How well do first-principles methods describe Nd2(C2O4)3·6H2O (P-1)?

### Volume
| source | value | notes |
|---|---|---|
| r²SCAN+rVV10 | 10.03 Å³/atom | calculated |
| measured | 10.37 Å³/atom | 293 K, diffraction |